H<sub>5</sub>NCl<sub>2</sub> (Imm2) | r2SCAN+D4 (remark: doubtful: it includes the strain energy of another functional's geometry) | E<sub>f</sub> -0.67 eV atom⁻¹
intermetallic ZrCuGaAl (Pmmm) | LDA | atomic volume 15.3 Å³ per atom
NaHgSbO4 (I-4) | GAM | effective mass of electrons 0.39 m0
intermetallic IrPt<sub>2</sub> (Immm) | r2SCAN | lowest q = 0 optical phonon frequency ν<sub>opt</sub> (minus sign if imaginary) 104.2 cm-1
Cs3Ag3Sb2 (R-3m) | r2SCAN+D3(BJ)-ATM+SOC | orientationally averaged effective hole mass (harmonic average) 0.812 m0
fluorite-type In<sub>2</sub>Pt | r2SCAN+SOC | calculated bandgap energy 0.00 eV
sodium indium phosphide Na<sub>3</sub>InP<sub>2</sub> (Ibam), (001) biaxial strain, ε<sub>∥</sub> = -3%, ε<sub>⊥</sub> = 0 | HSE06 | calculated E<sub>g</sub> (direct) 1.694 eV [measured: unstrained Na3InP2 (P21/c): band gap 1.37 eV (powder, UV-Vis reflectance)]
Al<sub>4</sub>NP<sub>3</sub> (Amm2), -0.75% equibiaxial strain in (001) | PET-OMAD-S (machine-learned potential) | atomic volume 17.4 Å³ per atom
PbSnTe2 (R3m), +1.2% uniaxial strain along [1-100] | HSE06 | calculated bandgap energy 0.71 eV
tin phosphide SnP (R-3m) | r2SCAN+D3(BJ) | near-Fermi-level density of states (DOS, window half-width ≈ 0.2 eV) 0.039 states/eV per atom
trigonal InAlWO6 (No. 163), ε_biax = +2% in the (0001) plane | r2SCAN+D3(BJ)-ATM (remark: without LO-TO splitting) | ω<sub>max</sub>(Γ) 812 cm-1
intermetallic Be<sub>4</sub>IrIn (F-43m), with the lattice vectors of Be<sub>4</sub>IrAl | HSE06 | calculated E<sub>g</sub> (direct) 1.563 eV